DFT results

1. titanium aluminide (space group R-3m): PBE volume per atom 17 A^3/atom
2. PtNi<sub>3</sub>Ge<sub>2</sub>Si<sub>2</sub> (space group P4mm): SevenNet-l3i5 (machine-learned potential) E<sub>form</sub> -0.3 eV atom⁻¹
3. Rb<sub>2</sub>Mg<sub>2</sub>SbBi (space group P4mm), on the lattice of K2Mg2SbBi: HSE06@PBE calculated VBM–CBM gap 1.5 eV
4. Nb<sub>5</sub>N<sub>6</sub> (space group P6<sub>3</sub>/mcm), -1.5% biaxial strain in the (0001) plane: PBEsol volume per atom 11 A^3/atom [experiment: unstrained Nb5N6 (P63/mcm): volume 11.02 Å³/atom (diffraction)]
5. In<sub>2</sub>BAlN<sub>4</sub> (space group I-4), +2% biaxial strain in the (001) plane: HSE06 calculated VBM–CBM gap 2.4 eV
6. InAlO3 (space group Pm-3m): r²SCAN+rVV10 volume per atom 10 A^3/atom
7. Mg<sub>2</sub>SnSiO<sub>6</sub> (space group R3): r²SCAN+D3(BJ) calculated VBM–CBM gap 4.5 eV
8. austenite (iron): PBEsol (remark: not the ground state) maximum site-projected spin moment 0.454 Bohr magnetons [experiment: ordered moment 0.7 μB (fcc, for Fe, metastable fcc phase)]
9. Mo4Re (space group C2/m), -1% biaxial strain in the (001) plane: PBEsol unit-cell edge length a 12.72 angstrom, unit-cell parameter b 4.365 angstrom, c-axis lattice parameter 2.734 angstrom, D<sub>calc</sub> 12.59 g/cm^3, average distance from each atom to its closest neighbor 2.662 angstrom, shortest Mo nearest-neighbour distance 2.645 angstrom
10. scandium niobate (space group P-4m2), at 3 GPa: GLLB-SC calculated VBM–CBM gap 4.0 eV [experiment: ScNbO4 (monoclinic wolframite-type, P2/c) at ambient pressure: band gap 4.8 eV (powder, UV-vis diffuse reflectance)]
11. AuCu<sub>3</sub>Sn<sub>4</sub> (space group P2/m): PW91 E<sub>form</sub> -0.1 eV atom⁻¹
12. Mg<sub>3</sub>Zn<sub>3</sub>S<sub>5</sub>Se (space group P3m1), -2.25% uniaxial strain along [11-20], other dimensions held: r2SCAN hole conductivity effective mass (directional harmonic mean) 0.480 m0, strain energy 3.877 meV/atom, uniaxial normal stress (compression negative) -2.482 GPa